DFT-PBEsol run on Ag2UF8 (I4/mmm) (remark: doubtful) finished: orientationally averaged electronic relative permittivity εr,∞ = 4.672, direction-averaged n(0) = 2.162
Stillinger-Weber (force field) run on ZnHgSSe (P3m1), -3% biaxial strain in the (10-10) plane (remark: without LO-TO splitting) finished: top zone-centre optical mode = 421 cm⁻¹
HSE06+D3 run on HgBr (I4/mmm) finished: cell volume per atom = 31.9 Å^3/atom [lab value: volume 30.00 Å³/atom (diffraction)]
evGW@r²SCAN run on Ba2ZnS3 (Pnma), +1.6% biaxial strain in the (001) plane finished: calculated band-gap energy = 3.55 eV [lab value: unstrained Ba2ZnS3 (Pnma): band gap 3.18 eV (powder, optical absorption spectrum)]
rev-vdW-DF2 run on VSeS (Pm), on the lattice of TaSeS finished: magnetization M = 0.27 Bohr magnetons per atom
SCAN run on chalcopyrite CuBSe2 finished: cell volume per atom = 16.7 Å^3/atom
PET-OMat-S (machine-learned potential) run on Ag3Te6BrCl2 (P1) finished: incompressibility = 29 GPa
SevenNet-l3i5 (machine-learned potential) run on Er2NO (R-3m) (remark: not the ground state) finished: cell volume per atom = 13.8 Å^3/atom
CHGNet 0.3.0 (machine-learned potential) run on AgZnTaO4 (I-4) (remark: without LO-TO splitting) finished: top zone-centre optical mode = 772 cm⁻¹
DFT-PBEsol run on tetragonal scheelite BiVO4, -1% uniaxial strain along [001] finished: mh* (harmonic average over directions) = 1.127 m_e, energy relative to the unstrained structure = 0.487 meV/atom, axial stress under uniaxial loading (tensile positive) = -1.254 GPa
DFT-r2SCAN run on Pb3Ge5 (R3m), on the lattice of Sn3Ge5 finished: average nearest-neighbor distance ⟨dNN⟩ = 2.543 Å, average distance from the Pb site to its 4 nearest neighbors = 2.786 Å
PET-MAD-S 1.6 (machine-learned potential) run on Sr2Pt4AgBi3 (P-4m2) (remark: doubtful: it relaxed to a cell whose proportions differ from the given one's by over 8%; without LO-TO splitting) finished: top zone-centre optical mode = 155 cm⁻¹
DFT-PBEsol run on ZnGaNO (Pca21) finished: formation energy from the elements = -1.06 eV atom⁻¹
DFT (LDA) run on CSe2 (P42/mnm), at 3 GPa (remark: doubtful) finished: mh* (harmonic average over directions) = 0.585 m_e
SevenNet-l3i5 (machine-learned potential) run on ErSH (P-6m2) finished: cell volume per atom = 14.7 Å^3/atom
LAK run on Ru3Pd3Al5In (Cmm2) (remark: doubtful: it includes the strain energy of another functional's geometry) finished: formation energy from the elements = -0.72 eV atom⁻¹
DFT-PBEsol run on BaCaPb (Pnma) (remark: doubtful: the gap is so narrow that the bands may be inverted) finished: average electron effective mass = 0.12 m_e
GAM run on Nd3Pt2In3 (P-62m) (remark: doubtful) finished: DOS near EF (about ±0.2 eV) = 3.200 states/eV per atom
DFT-HSE06 run on UPSe (P4/nmm) (remark: doubtful) finished: formation energy from the elements = -1.45 eV atom⁻¹
SevenNet-0+D3(BJ) (machine-learned potential) run on Cs2CdS2 (Ibam) finished: formation energy from the elements = -1.07 eV atom⁻¹
HISS run on W3Ru4Ti (I4/mmm) finished: C33 = 514.6 GPa, C44 = 125.4 GPa, Poisson's ratio νH in the Hill approximation = 0.305, polycrystalline P-wave velocity = 6.003 km/s, transverse sound velocity vt of the polycrystalline aggregate = 3.181 km/s, Debye temperature from elastic wave velocities = 433.8 K
SevenNet-0 (machine-learned potential) run on YSc6InN8 (C2/m), +3% biaxial strain in the (001) plane finished: cell volume per atom = 12.6 Å^3/atom
PBEsol+D3(BJ) run on ordered CuIn0.5Ga0.5Te2 (Pmm2) (remark: doubtful: it includes the strain energy of another functional's geometry) finished: energy difference ΔE with respect to the I-42m ordered configuration = 2.160 meV/atom
DFT-r2SCAN run on La2Ir3CuZn4 (P-4m2) (remark: doubtful) finished: DOS near EF (about ±0.2 eV) = 0.365 states/eV per atom